When Zn2NiPd in P4/mmm ([110] axis strained uniaxially by -0.8%) is calculated with DFT-PBE, the lattice constant a is 3.014 Å, the lattice constant c is 5.844 Å, the density is 9.253 g/cm³, the mean distance to the nearest neighbour is 2.552 Å, the shortest distance from Pd to its first shell of neighbours is 2.644 Å and the longest distance from Pd to its first shell of neighbours is 3.014 Å. When SrPbTiSnO6 in Pmm2 (+3% biaxial strain in the (001) plane) is calculated with DFT (LDA), the calculated smallest direct gap is 2.591 eV. When Mn2TeSe in P3m1 (spins ferromagnetic) is calculated with optB88-vdW, the net magnetic moment is 2.48 μB per atom. When InScY2N4 in C2/m ([001] axis strained uniaxially by +2.4%) is calculated with RPBE, the calculated band gap is 0.96 eV. We ran optB88-vdW on SiGe in P3m1 (+1.6% biaxial strain in the (0001) plane) and found that its energy relative to the unstrained cell is 6.275 meV/atom and its mean in-plane stress, positive in tension is 2.758 GPa. When zirconium disulphide (ZrS2) in P21/c is calculated with DFT-PBEsol, the energy relative to the P42/nmc structure is -167.7 meV/atom. We ran PET-OMat-S (machine-learned potential) on SnCo2CeGe in I4mm and found that its shear modulus (Hill average) is 39.00 GPa, its Young's modulus (Hill average) is 102.9 GPa, its elastic constant C11 is 132.8 GPa, its elastic constant C12 is 60.99 GPa, its elastic constant C13 is 84.39 GPa and its elastic constant C33 is 133.8 GPa. We ran PBE+D3(BJ) on t-elemental selenium (-0.8% biaxial strain parallel to (10-10)) (remark: without LO-TO splitting) and found that its highest zone-center phonon frequency is 205 cm⁻¹. As measured, unstrained Se (trigonal selenium, P3121) has a highest zone-centre phonon of 237 cm⁻¹ (single crystal, A1, Raman). We ran DFT (LDA) on Ni3PtGe4 in Pmc21 ([100] axis strained uniaxially by +4.5%) and found that its density of states within about 0.4 eV of the Fermi level is 0.311 states/eV per atom and its uniaxial stress, positive in tension is 4.966 GPa. We ran PET-OMat-S (machine-learned potential) on NaAg3Cl4 in P-43m and found that its formation energy is -0.92 eV per atom. We ran DFT-r2SCAN on Li9Sn4 in P63/mmc and found that its density of states within about 0.4 eV of the Fermi level is 0.218 states/eV per atom. We ran DFT-PBEsol on WMoO6 in Cmm2 (+3% uniaxial strain along [001]) and found that its volume is 14.1 Å³ per atom. We ran LAK on SnLi2Mn in Fm-3m (remark: doubtful: it includes the strain energy of another functional's geometry) and found that its formation energy is -0.17 eV per atom. When SiAs2O7 in P63/m (in the SiP2O7 lattice) is calculated with DFT-PBE, the mean electron effective mass is 0.54 electron masses. When VTiO4 in P21/m is calculated with MACE-MPA-0+D3(BJ) (machine-learned potential), the bulk modulus is 63 GPa. When wurtzite aluminium nitride (strained +1.2% in shear between [0001] and [11-20]) is calculated with HSE06@PBE, the calculated smallest direct gap is 5.612 eV. When unstrained AlN (hexagonal, P63mc) is measured, the band gap is 6.3 eV. When damiaoite (In2Pt) (+2% biaxial strain parallel to (001)) is calculated with DFT-r2SCAN, the lowest optical phonon at the zone centre (negative if imaginary) is 125.6 cm⁻¹. When YAg2AlH8 in I-4 is calculated with PBE0, the calculated smallest direct gap is 2.755 eV. We ran PET-OMAD-S (machine-learned potential) on VZrSi2 in Pmc21 and found that its formation energy is -0.65 eV per atom. We ran DFT-PBE on TiZrSi2 in P21/m (-1% biaxial strain parallel to (100)) and found that its volume is 16.2 Å³ per atom. When Cu3Mg2O5 in Imm2 is calculated with MACE-MPA-0 (machine-learned potential), the lowest optical phonon at the zone centre (negative if imaginary) is 77.51 cm⁻¹. When antiperovskite GaCr3N is calculated with DFT-PBE, the density of states within about 0.2 eV of the Fermi level is 1.047 states/eV per atom. We ran DFT-PBE on SnSiO4 in P21 (+0.8% biaxial strain parallel to (100)) and found that its longest distance from Si to its first shell of neighbours is 1.641 Å and its strain normal to the (100) plane is -0.680 %. When Al2NP in P3m1 (-1.2% biaxial strain parallel to (0001)) is calculated with DFT-PBEsol (remark: doubtful: the k-mesh, or the interpolation on it, may be too coarse; without LO-TO splitting), the highest zone-center phonon frequency is 644 cm⁻¹. When In2NP in P-4m2 is calculated with DFT-PBE, the elastic constant C44 is 44.26 GPa. When Cu3Au-type InPt3 (-0.8% biaxial strain parallel to (111)) is calculated with revPBE, the density of states at the Fermi level is 0.785 states/eV per atom and the mean Fermi velocity is 3.933 10⁵ m/s. We ran DFT-r2SCAN on TiHf2O6 in Immm and found that its density is 9.073 g/cm³, its mean distance to the nearest neighbour is 2.120 Å, its lattice constant a is 3.523 Å, its lattice constant b is 4.962 Å, its lattice constant c is 10.49 Å and its mean distance from the Ti site to its 8 nearest neighbours is 2.117 Å. When Ca in Im-3m is calculated with DFT-r2SCAN, the density of states within about 0.2 eV of the Fermi level is 1.467 states/eV per atom, the mean Fermi velocity is 4.166 10⁵ m/s, the elastic constant C11 is 17.05 GPa, the elastic constant C12 is 17.97 GPa and the elastic constant C44 is 12.14 GPa. We ran PET-MAD-S 1.6 (machine-learned potential) on Ga3In2SbAs4 in R3m and found that its lowest optical phonon at the zone centre (negative if imaginary) is 32.18 cm⁻¹. We ran DFT-PBEsol on PdCo2 in Immm (-3% biaxial strain parallel to (001)) and found that its net magnetic moment is 1.25 μB per atom. When GeSi5N8 in Pm is calculated with DFT-PBE, the shortest distance from N to its first shell of neighbours is 1.726 Å and the longest distance from N to its first shell of neighbours is 1.847 Å. When cubic barium metatitanate ([110] axis strained uniaxially by +1.5%) is calculated with vdW-DF-C09, the volume is 12.7 Å³ per atom. Measurements on unstrained BaTiO3 (Pm-3m) find a volume of 12.86 Å³/atom (diffraction).